Compound  Symmetry  System  Method  Calculated direct gap E_g,dir [eV]  measured
MoSe2  -  sheet, +0.5% uniaxial strain along a shortest lattice vector  HSE03  1.721  -
WS2  P63/mmc, #194  sheared by +1.5% between the [11-20] and [0001] axes  PBE+D3(BJ)  1.834  WS2 (P63/mmc): smallest direct gap 1.97 eV (roughly, as the A exciton's energy, at an unstated temperature, by spectroscopic ellipsometry, on exfoliated multilayer flakes)
Ta2Nb4Se15  Cm  -  HSE06@PBE  1.008  -
Mg3SSe2  P3m1, #156  -1.5% strain along the [11-20] axis, no transverse cell relaxation  PBE0@PBE  4.210  -